HSE06 hybrid DFT predicts that ordered Cd$_{0.2}$Hg$_{0.4}$Zn$_{0.4}$Se (No. 160) (lattice fixed to that of CdHg$_2$Zn$_2$S$_5$) has a calculated band gap of 1.0 eV.
evGW0@r2SCAN gives Li3BrICl (Cc) a calculated band gap of 7.2 eV.
HSE06 hybrid DFT gives C$_5$V$_2$W$_3$ (No. 187) a calculated band gap of 0.0 eV.
HSE06 hybrid DFT gives CdCl$_3$Fr (No. 221) ([110]–[001] shear strain: +0.75%) a calculated band gap of 3.1 eV.
r2SCAN meta-GGA predicts that chalcopyrite BeN$_2$Si (biaxially strained by +0.75% in the (100) plane) has a calculated band gap of 4.2 eV.
r2SCAN meta-GGA gives Ca$_3$O$_6$W (No. 12) a calculated band gap of 3.6 eV. In the lab, Ca3O6W (P21/c) shows a band gap of 3.6 eV (powder, diffuse reflectance).
rMS-RPBEl predicts that SnSiC (Imm2) (on the lattice of GeSiC) has a calculated band gap of 0.0 eV.
AM05 gives Bi$_3$GaSnZn (No. 5) a calculated band gap of 0.0 eV.
DFT-LDA predicts that CaCu5-type Pt$_5$Sr (under biaxial strain of +2.4% in the (10$\bar{1}$0) plane, other dimensions fixed) has a calculated band gap of 0.0 eV.
mBEEF gives V4GaGe (P4/mmm) a calculated band gap of 0.0 eV.
HSE06 hybrid DFT gives Cs$_2$F$_5$KOZr (No. 107) a calculated band gap of 6.6 eV.
DD-RSH-CAM predicts that YTeH (P-6m2) (-1.2% uniaxial strain along [0001]) has a calculated band gap of 2.1 eV.
HSE12 gives CSi (No. 187) (-2% [0001] uniaxial strain) a calculated band gap of 2.8 eV. As measured, unstrained CSi (3C) has a band gap of 2.3 eV (indirect; same value listed for 0 K and room temperature).
rSCAN gives GaO$_4$Ta (No. 65) (+3% [100] uniaxial strain) a calculated band gap of 2.3 eV. Experiment gives unstrained GaO4Ta (P2/c) a band gap of 4.61 eV (powder, diffuse reflectance).
MN12-SX gives C$_3$GeSi$_4$ (No. 121) (-0.5% [110] uniaxial strain) a calculated band gap of 0.8 eV.
HSEsol gives ordered AgI$_{0.5}$Cl$_{0.5}$ (No. 123) a calculated band gap of 1.4 eV.
HSEsol predicts that AuMgSr$_2$ (No. 38) has a calculated band gap of 0.0 eV.
HSE06 hybrid DFT predicts that Pd2AuIn (P4/mmm) has a calculated band gap of 0.0 eV.
GLLB-SC predicts that MgZn2S2Se (Imm2) (on the lattice of CdZn2S2Se) has a calculated band gap of 3.5 eV.
HSE06 hybrid DFT gives ordered Ga$_{0.5}$Al$_{0.5}$As$_{0.75}$Sb$_{0.25}$ (No. 38) a calculated band gap of 0.9 eV.
GGA-PBEsol predicts that D022 Al$_3$Nb (-1% [100] uniaxial strain) has a calculated band gap of 0.0 eV. Measurements on unstrained Al3Nb (phase not stated) find a band gap of 0 eV (metallic, no gap).
HSEsol predicts that Ge$_5$Pb$_3$ (No. 25) (lattice fixed to that of Sn$_3$Ge$_5$) has a calculated band gap of 0.0 eV.
HSE06+D3(BJ) gives HfS$_4$Se$_6$Sn$_4$ (No. 156) a calculated band gap of 1.4 eV.
HSE06 hybrid DFT predicts that Ge$_2$MnSe$_4$ (No. 166) (P = 3 GPa) has a calculated band gap of 0.0 eV.